Computed values

In the lab, LiI (Fm-3m) shows a volume of 27.00 Å³/atom (diffraction). Within RPBE, rock-salt lithium iodide is found to have a volume per atom of 29.1 Å³/atom.